| Formula | Space group | Case | expt. | Theory | Remark | Result |
|---|---|---|---|---|---|---|
| orthorhombic Al4As5Ga | Imm2 | - | - | r2SCAN+D3(BJ) | doubtful: it includes the strain energy of another functional's geometry | E_form -0.6 eV per atom |
| trigonal AlGaInP3 | P3m1 | starting from P3m1 structure 1 | - | optB88-vdW | doubtful: it includes the strain energy of another functional's geometry | E_form -0.4 eV per atom |
| simple cubic bismuth | Pm-3m | initialized in Pm-3m symmetry | - | GGA-PBEsol | doubtful | D(E) averaged from about 0.4 eV below to about 0.4 eV above EF 0.544 states/eV per atom |
| Bi2GeTe4 | - | isolated sheet, under an in-plane biaxial strain of -1% | - | vdW-DF-cx | - | computed Eg^dir 0.732 eV |
| rhombohedral BTO | - | (10-10) plane strained biaxially by -1.6% | BaTiO3 (P4mm): electron mass = 6.5 m_e (n-type) | WC | - | average electron effective mass 0.60 m0 |
| monoclinic AlBaCoF7 | C2/c | - | - | PBE+U | - | a-axis length 9.415 Å; length of lattice vector b 9.408 Å; lattice constant c 7.384 Å; β (conventional cell) 122.4 degrees |
| orthorhombic silicon dioxide | Pccn | (100) plane strained biaxially by +1% | - | PET-OMAD-S+D3(BJ) (machine-learned potential) | - | strain-induced change in total energy 1.596 meV per atom; direction-averaged in-plane stress σip (positive for tension) 1.892 GPa |
| rhombohedral FeNi | R-3m | - | Fe0.5Ni0.5 (alloy, Fm-3m): ordered moment = 2.6 μB (for Fe, neutron diffraction and magnetometry) | WC | - | D(E) averaged from about 0.2 eV below to about 0.2 eV above EF 0.843 states/eV per atom; mean carrier speed at the Fermi energy 3.618 10⁵ m/s; near-EF spin polarization -57.60 %; largest single-site spin moment (m_max) 2.488 μB |
| tetragonal O6Sr2TiZr | P4mm | constrained to the Ba2ZrTiO6 lattice | - | GGA-PBE | - | mean nearest-neighbour (NN) spacing 2.106 Å; average distance from the Sr site to its 12 nearest neighbors 2.947 Å |
| SSeSn2 | - | isolated sheet | - | HSE06@PBE | - | electron affinity (EA) 3.1 eV |
| orthorhombic Ag3Ge2Zn3 | Pmm2 | - | - | r²SCAN | - | a-axis length 4.595 Å; length of lattice vector b 5.797 Å; lattice constant c 4.967 Å; D_calc 8.345 g cm⁻³; mean nearest-neighbour (NN) spacing 2.776 Å; minimum first-shell distance around Zn 2.761 Å |
| SnGeSi6 | R3m | - | - | PET-MAD-S 1.6 (machine-learned potential) | - | volume 22 Å³/atom |
| hexagonal Rh3W | P6_3/mmc | - | volume = 14.00 Å³/atom (diffraction) | GGA-PBE | - | volume 14 Å³/atom |
| cubic LiO6Te2 | Fd-3m | - | - | SevenNet-0 (machine-learned potential) | - | E_form -1.0 eV per atom |
| Ga4AlBi5 | I-4 | - | - | PET-MAD-S 1.6 (machine-learned potential) | - | second-order elastic constant C44 31.28 GPa; VRH Poisson's ratio 0.260; longitudinal wave speed cL in a polycrystal 3.238 km/s; transverse acoustic velocity vT in polycrystalline form 1.843 km/s; elastic Debye temperature θD 191.8 K |
| orthorhombic Pb3STe2 | Cmmm | - | - | GGA-PBEsol | - | ΔE vs. I4/mmm order 13.87 meV per atom |